Calculations on trigonal NaScSe2 [P-3m1, #164] with HSE06 hybrid DFT yield a theoretical band gap of 2.23 eV. Calculations on tetragonal NaK2OCl [P4/mbm, #127] with DFT (PBEsol) yield a formation energy of -1.44 eV per atom. With r2SCAN meta-GGA, we obtain for tetragonal CdMg3O4 [P-4m2, #115] a mean electron effective mass of 0.36 electron masses. Calculations on hexagonal ZrWS4 [P-6m2, #187] with r2SCAN+D3(BJ) yield a density of 5.632 g/cm³, a mean distance to the nearest neighbour of 2.487 Å, a lattice constant a of 3.353 Å, a lattice constant c of 12.22 Å and a mean distance from the Zr site to its 6 nearest neighbours of 2.525 Å. Calculations on tetragonal Si2Al [P4/mmm, #123] with HSE06 hybrid DFT yield a theoretical band gap of 0.00 eV. Calculations on monoclinic CsAgLi2Sn2S4 [Cm, #8] with r2SCAN meta-GGA yield a volume of 29.7 Å³ per atom. With DFT (PBEsol), we obtain for AuAg2In [I4/mmm] a density of states within about 0.2 eV of the Fermi level of 0.291 states/eV per atom, a mean Fermi velocity of 11.35 10⁵ m/s, a shear modulus (Hill average) of 26.74 GPa, a Young's modulus (Hill average) of 74.47 GPa, an elastic constant C11 of 137.4 GPa and an elastic constant C12 of 120.4 GPa. Calculations on rhombohedral AlSiTe [R-3m, #166] ([1-100], [0001] shear strain component = +4.5%) with rev-vdW-DF2 (remark: without LO-TO splitting) yield a highest zone-center phonon frequency of 473 cm⁻¹. With DFT (PBEsol), we obtain for cubic Pt2CuLi [Fm-3m, #225] a lowest optical phonon at the zone centre (negative if imaginary) of 119.0 cm⁻¹. With DFT (PBEsol), we obtain for monoclinic Sr4O3F2 [C2/m, #12] a shear modulus (Hill average) of 31.76 GPa, a Young's modulus (Hill average) of 82.27 GPa, a Poisson's ratio (Hill average) of 0.295, a longitudinal speed of sound in a polycrystal of 5.020 km/s and a transverse speed of sound in a polycrystal of 2.706 km/s. With HSE06 hybrid DFT, we obtain for Lu2NbVO8 [I-4] (remark: doubtful: the cell and its end members may not have kept one structure) an energy of mixing from LuVO4 and LuNbO4 in the I41/a structure of 5.529 meV/atom. Calculations on cubic ZrPt3B [Pm-3m, #221] with r2SCAN meta-GGA (remark: without LO-TO splitting) yield a highest zone-center phonon frequency of 463 cm⁻¹. Calculations on tetragonal CrMoNi8 [P4/m, #83] with WC yield a density of states within about 0.2 eV of the Fermi level of 1.173 states/eV per atom. Calculations on cubic FrCsAgInCl6 [F-43m, #216] with DFT-LDA yield a theoretical smallest direct gap of 0.790 eV. With SevenNet-0 (machine-learned potential), we obtain for tetragonal Pb3Si5 [I-42m, #121] a bulk modulus of 44 GPa. With WC, we obtain for tetragonal SrCd2Si2 [I4/mmm, #139] a density of states within about 0.2 eV of the Fermi level of 0.286 states/eV per atom. Calculations on hexagonal KCaP [P-62m, #189] with PET-MAD-S 1.6+D3(BJ) (machine-learned potential) yield a formation energy of -0.67 eV per atom. With DFT (PBEsol), we obtain for triclinic AgTeO [P1, #1] (-3% (001) biaxial strain) a lattice constant a of 4.072 Å, a lattice constant b of 4.464 Å, a lattice constant c of 6.652 Å, a density of 7.330 g/cm³, a mean distance to the nearest neighbour of 2.194 Å and a shortest distance from O to its first shell of neighbours of 1.901 Å. With DFT (PBEsol), we obtain for orthorhombic Cu2SnTe3 [Imm2, #44] (at p = 3 GPa) a volume of 26.6 Å³ per atom. With r2SCAN meta-GGA, we obtain for orthorhombic Ba2YAlO5 [Imma, #74] (fixed Ba2InAlO5 cell) (remark: without LO-TO splitting) a highest zone-center phonon frequency of 824 cm⁻¹. With HISS, we obtain for tetragonal copper(I) gallium oxide (CuGaO2) [I-42d, #122] (remark: doubtful) a theoretical smallest direct gap of 1.362 eV. In experiments on CuGaO2 (Pna21), the band gap is 1.47 eV (powder, diffuse reflectance absorption edge). With PBEsol+SOC, we obtain for fluorite-type AuIn2 a volume of 23.1 Å³ per atom. Measurements on it find a volume of 22.91 Å³/atom (diffraction). With DFT (PBEsol), we obtain for Sr3Sc2Au2O5Se2 [I4/mmm] a formation energy of -2.37 eV per atom. Calculations on rhombohedral InAl3NSb3 [R3m, #160] with DFT (PBEsol) yield a volume of 24.2 Å³ per atom.